{"formula": "ordered PbGe0.5Si0.5O4", "sg": "Cmm2", "xc": "PBEsol", "mass per unit volume [g/cc]": 7.981, "mean NN distance [Å]": 1.892, "lattice constant a [Å]": 6.533, "lattice parameter b [Å]": 6.560, "c-axis length [Å]": 6.245, "average Pb-site bond length (6 nearest neighbors) [Å]": 2.149}
{"formula": "ordered Ta0.5Nb0.5MoC", "sg": "P3m1", "case": "P3m1 order with 20% unlike pairs", "xc": "LDA", "mass per unit volume [g/cc]": 10.59, "mean NN distance [Å]": 2.125, "lattice constant a [Å]": 3.061, "c-axis length [Å]": 18.93}
{"formula": "Pt5Si6", "sg": "C2/c", "case": "at 6 GPa", "xc": "PBEsol", "mass per unit volume [g/cc]": 11.31, "mean NN distance [Å]": 2.370, "avg. 1NN shell distance (Pt site) [Å]": 2.577}
{"formula": "ordered ReS1.25Se0.75", "sg": "Pm", "xc": "PBE+D3(BJ)", "mass per unit volume [g/cc]": 8.708, "mean NN distance [Å]": 2.420, "lattice constant a [Å]": 5.803, "lattice parameter b [Å]": 3.062, "c-axis length [Å]": 12.26, "∠(a, c) of the conventional cell [degrees]": 90.10}
{"formula": "ordered Al0.6Ga0.4P0.6Sb0.4", "sg": "R3m", "xc": "PBE", "mass per unit volume [g/cc]": 3.803, "mean NN distance [Å]": 2.445, "lattice constant a [Å]": 4.088, "c-axis length [Å]": 50.39, "average P-site bond length (4 nearest neighbors) [Å]": 2.446}
{"formula": "Cd", "sg": "Fm-3m", "xc": "PBEsol", "mass per unit volume [g/cc]": 8.912, "mean NN distance [Å]": 3.094, "lattice constant a [Å]": 4.376, "average Cd-site bond length (12 nearest neighbors) [Å]": 3.094, "measured": "Cd (distorted hexagonal, P63/mmc): density = 8.65 g/cm³"}
{"formula": "CSiO4", "sg": "C2221", "xc": "PBE", "mass per unit volume [g/cc]": 2.728, "mean NN distance [Å]": 1.431, "lattice constant a [Å]": 6.337, "lattice parameter b [Å]": 6.341, "c-axis length [Å]": 6.306, "average C-site bond length (4 nearest neighbors) [Å]": 1.391}
{"formula": "PbHgSe2", "sg": "R3m", "xc": "PBE+D3(BJ)", "mass per unit volume [g/cc]": 7.339, "mean NN distance [Å]": 2.722, "lattice constant a [Å]": 4.343, "c-axis length [Å]": 23.52, "average Se-site bond length (3 nearest neighbors) [Å]": 2.722}
{"formula": "Al2O3", "sg": "R-3m", "xc": "PBE", "mass per unit volume [g/cc]": 1.372, "mean NN distance [Å]": 1.689, "lattice constant a [Å]": 5.850, "average Al-site bond length (3 nearest neighbors) [Å]": 1.689, "measured": "Al2O3 (α, R-3c): density = 3.97 g/cm³ (theoretical density)"}
{"formula": "hcp Fe", "xc": "PBEsol", "mass per unit volume [g/cc]": 9.469, "mean NN distance [Å]": 2.376, "lattice constant a [Å]": 2.428, "c-axis length [Å]": 3.836, "average Fe-site bond length (12 nearest neighbors) [Å]": 2.402, "measured": "Fe (cubic): density = 7.9 g/cm³"}
{"formula": "Hg3SeTe2", "sg": "C222", "xc": "r²SCAN", "mass per unit volume [g/cc]": 7.720, "mean NN distance [Å]": 2.754, "lattice constant a [Å]": 6.456, "lattice parameter b [Å]": 19.33, "c-axis length [Å]": 6.453}
{"formula": "BaSnO2S", "sg": "P4mm", "xc": "PBE", "mass per unit volume [g/cc]": 5.145, "mean NN distance [Å]": 2.303, "lattice constant a [Å]": 4.039, "c-axis length [Å]": 6.334, "average Sn-site bond length (3 nearest neighbors) [Å]": 2.137}
{"formula": "ordered Ba0.5Ca0.5TiO3", "sg": "Fm-3m", "case": "-2.4% biaxial strain in the (001) plane", "xc": "PBEsol", "mass per unit volume [g/cc]": 5.255, "mean NN distance [Å]": 2.087, "minimum distance from Ba to its nearest neighbors [Å]": 2.705, "d_max from Ba to its first coordination shell [Å]": 2.762, "strain along the (001) plane normal [%]": 1.658}
{"formula": "ordered MgSe0.5S0.5", "sg": "P4/mmm", "xc": "PBEsol", "mass per unit volume [g/cc]": 3.519, "mean NN distance [Å]": 2.659, "lattice constant a [Å]": 3.764, "c-axis length [Å]": 5.317, "average Mg-site bond length (6 nearest neighbors) [Å]": 2.660}
{"formula": "Pb2TiSnO6", "sg": "Fm-3m", "case": "+1% uniaxial strain along [001]", "xc": "PBE", "mass per unit volume [g/cc]": 8.457, "mean NN distance [Å]": 2.159, "minimum distance from Sn to its nearest neighbors [Å]": 2.067, "d_max from Sn to its first coordination shell [Å]": 2.090, "average strain perpendicular to the loading direction [%]": -0.284}
{"formula": "Ge", "sg": "C2/m", "xc": "PBEsol", "mass per unit volume [g/cc]": 6.544, "mean NN distance [Å]": 2.876, "lattice constant a [Å]": 4.331, "lattice parameter b [Å]": 3.786, "c-axis length [Å]": 3.111, "∠(a, c) of the conventional cell [degrees]": 133.7, "measured": "Ge (cubic, Fd-3m): density = 5.323 g/cm³ (298 K)"}
{"formula": "In4AsN3", "sg": "P-43m", "case": "+1.5% uniaxial strain along [001]", "xc": "PBE", "mass per unit volume [g/cc]": 6.311, "mean NN distance [Å]": 2.281, "minimum distance from As to its nearest neighbors [Å]": 2.521, "d_max from As to its first coordination shell [Å]": 2.521, "average strain perpendicular to the loading direction [%]": -0.583}
{"formula": "rock-salt SrTe", "sg": "Fm-3m", "case": "-1.2% uniaxial strain along [001]", "xc": "PBE", "mass per unit volume [g/cc]": 4.746, "mean NN distance [Å]": 3.321, "minimum distance from Sr to its nearest neighbors [Å]": 3.321, "d_max from Sr to its first coordination shell [Å]": 3.367, "average strain perpendicular to the loading direction [%]": 0.155, "measured": "unstrained SrTe (rock-salt, Fm-3m): density = 4.83 g/cm³"}
{"formula": "CSn5", "sg": "P3m1", "xc": "PBE", "mass per unit volume [g/cc]": 5.687, "mean NN distance [Å]": 2.551, "lattice constant a [Å]": 4.310, "c-axis length [Å]": 10.99, "avg. 1NN shell distance (Sn site) [Å]": 2.729}
{"formula": "SnMgSi2O6", "sg": "C2/c", "xc": "r²SCAN", "mass per unit volume [g/cc]": 3.712, "mean NN distance [Å]": 1.704, "lattice constant a [Å]": 10.70, "lattice parameter b [Å]": 9.620, "c-axis length [Å]": 5.437, "∠(a, c) of the conventional cell [degrees]": 109.4}
{"formula": "Rb3InO2", "sg": "R-3c", "xc": "PBE", "mass per unit volume [g/cc]": 3.333, "mean NN distance [Å]": 2.494, "lattice constant a [Å]": 9.333, "c-axis length [Å]": 15.98, "average In-site bond length (2 nearest neighbors) [Å]": 2.169}
{"formula": "ordered Ta0.25Nb0.75Sb", "sg": "Pmm2", "xc": "PBE", "mass per unit volume [g/cc]": 9.174, "mean NN distance [Å]": 2.804, "lattice constant a [Å]": 3.729, "lattice parameter b [Å]": 3.752, "c-axis length [Å]": 12.25, "average Sb-site bond length (6 nearest neighbors) [Å]": 2.813}
{"formula": "CuZnO2", "sg": "P4mm", "xc": "r2SCAN+rVV10", "mass per unit volume [g/cc]": 5.857, "mean NN distance [Å]": 1.945, "lattice constant a [Å]": 3.823, "c-axis length [Å]": 3.122, "average Cu-site bond length (4 nearest neighbors) [Å]": 1.926}
{"formula": "LiCl", "sg": "P63mc", "xc": "PBEsol", "mass per unit volume [g/cc]": 1.748, "mean NN distance [Å]": 2.355, "lattice constant a [Å]": 3.882, "c-axis length [Å]": 6.169, "average Li-site bond length (4 nearest neighbors) [Å]": 2.357, "measured": "LiCl (P63mc): a = 3.852, c = 6.118 Å (film, 223 K, powder X-ray diffraction); LiCl (rock-salt, Fm-3m): density = 2.068 g/cm³ (298 K)"}
{"formula": "ordered Mg0.5Zn0.5O", "sg": "Cm", "case": "Cm order with 50% unlike pairs", "xc": "PBE", "mass per unit volume [g/cc]": 4.115, "mean NN distance [Å]": 1.990, "lattice constant a [Å]": 11.91, "lattice parameter b [Å]": 3.302, "c-axis length [Å]": 7.718, "∠(a, c) of the conventional cell [degrees]": 104.0}
{"formula": "zinc-blende InSb", "sg": "F-43m", "xc": "PBEsol", "mass per unit volume [g/cc]": 5.671, "mean NN distance [Å]": 2.823, "lattice constant a [Å]": 6.519, "average In-site bond length (4 nearest neighbors) [Å]": 2.823, "measured": "density = 5770 kg/m³ (cubic -43m), a = 6.48 Å (300 K)"}
{"formula": "CuIrNiAl", "sg": "R3m", "xc": "PBE", "mass per unit volume [g/cc]": 11.11, "mean NN distance [Å]": 2.475, "lattice constant a [Å]": 4.156, "c-axis length [Å]": 20.47, "avg. 1NN shell distance (Cu site) [Å]": 2.696}
{"formula": "La3LiAu2O6", "sg": "C2/m", "xc": "PBEsol", "mass per unit volume [g/cc]": 6.813, "mean NN distance [Å]": 2.058, "lattice constant a [Å]": 6.591, "lattice parameter b [Å]": 11.43, "c-axis length [Å]": 6.319, "∠(a, c) of the conventional cell [degrees]": 110.7}
{"formula": "Ca3GeS", "sg": "Pm-3m", "xc": "r²SCAN", "mass per unit volume [g/cc]": 2.608, "mean NN distance [Å]": 2.833, "lattice constant a [Å]": 5.232, "minimum Ca–neighbor distance d_min [Å]": 2.616}
{"formula": "GeSi3", "sg": "R3m", "xc": "PBEsol", "mass per unit volume [g/cc]": 3.155, "mean NN distance [Å]": 2.363, "lattice constant a [Å]": 3.880, "c-axis length [Å]": 19.00, "average Ge-site bond length (4 nearest neighbors) [Å]": 2.389}
{"formula": "NaMgPO3", "sg": "Cmcm", "xc": "r²SCAN", "mass per unit volume [g/cc]": 2.741, "mean NN distance [Å]": 1.863, "lattice constant a [Å]": 5.392, "lattice parameter b [Å]": 9.663, "c-axis length [Å]": 5.874, "average P-site bond length (3 nearest neighbors) [Å]": 1.618}
{"formula": "TaOTe", "sg": "Pmn21", "xc": "PBEsol", "mass per unit volume [g/cc]": 10.18, "mean NN distance [Å]": 2.292, "lattice constant a [Å]": 3.547, "lattice parameter b [Å]": 5.335, "c-axis length [Å]": 5.594, "average Te-site bond length (3 nearest neighbors) [Å]": 2.857}